DFT results

* BiSbSe3, sheet: DFT (PBE) orientationally averaged effective hole mass (harmonic average) 1.416 m₀
* magnesium phosphide [P-3m1, no. 164], (0001) slab, 13.0 Å slab: DFT (PBE) electron affinity (EA) 2.13 eV
* La2PdPt3Ga3Al3 [P3m1]: DFT (PBE) (remark: doubtful: it includes the strain energy of another functional's geometry) enthalpy of mixing ΔH_mix from the P6/mmm end members La2Pd4Ga3Al3 and La2Pt4Ga3Al3 -3.552 meV atom⁻¹
* manganese phosphide [Pnma, no. 62], point defect Mn_P^{×}, simulation box of 32 atoms: DFT (PBEsol) (remark: doubtful) density of states within about 0.4 eV of the Fermi energy 0.745 states/eV per atom, degree of spin polarisation around EF -12.66 %, net μ_spin per cell 16.93 μ_B, maximum local spin moment 1.826 μ_B
* PtPdSe4 [P21/c], (010) surface, 11.8 Å film: r2SCAN meta-GGA electron affinity (EA) 4.45 eV
* Ag2CeYSe4 [C2/m, no. 12], (1 0 0) slab, 18.5 Å slab: PBE0 calculated VBM–CBM gap 3.07 eV
* InGaS3 [Cm, no. 8], (0 1 0) slab, 5.7 Å slab: DFT (PBEsol) calculated Eg^dir 1.276 eV [measured: bulk InGaS3 (P61): band gap 2.73 eV (imaging spectroscopic ellipsometry)]
* rubidium fluoride [Fm-3m, no. 225], (0 0 1) slab, 16.4 Å slab: RPBE (remark: doubtful: it includes the strain energy of another functional's geometry) surface energy γ 0.00 J/m²
* InGaTe2 [P-6m2], Fe substituting for Ga, 1 in 8: DFT-LDA (remark: doubtful: it includes the strain energy of another functional's geometry) ΔE_sub 1.86 eV
* InGa6As2Sb5 [R3m, no. 160], point defect Se_Sb (site 2 of 5), x_Se = 5%: vdW-DF-cx density of states within about 0.4 eV of the Fermi energy 0.078 states/eV per atom
* ordered Zr0.5Ti0.5C [Pmmn, no. 59], (0 1 0) slab, 9.6 Å slab: DFT (PBEsol) vacuum work function 3.85 eV
* Y3InN4 [Pmmm, no. 47]: WC ΔHf -1.35 eV atom⁻¹
* InGa3Al2N6 [R3, no. 146], point defect V_N^{×} (site 1 of 4), simulation box of 24 atoms: r2SCAN meta-GGA calculated largest spacing between adjacent energy levels near the Fermi level 2.348 eV, calculated E_gap (HOMO-LUMO) 0.000 eV
* KZnBi [P4/nmm, no. 129], (1 0 0) slab, 4.7 Å slab: HSE06+D3(BJ) calculated VBM–CBM gap 0.48 eV
* Ti2AuCu [P4mm, no. 99]: PET-OMAD-S (machine-learned potential) (remark: without LO-TO splitting) highest optical phonon frequency at Γ 294 cm⁻¹
* In2Al3As4Sb [Cm]: PET-OMAD-S (machine-learned potential) Voigt–Reuss–Hill shear modulus 28.67 GPa, Young's modulus (Voigt–Reuss–Hill average) 73.79 GPa, highest zone-center phonon frequency of the computed cell 342.6 cm⁻¹, Hill-averaged Poisson ratio 0.287, estimated Vickers hardness (empirical correlation) 4.330 GPa, longitudinal sound velocity vl (polycrystalline) 4.534 km s⁻¹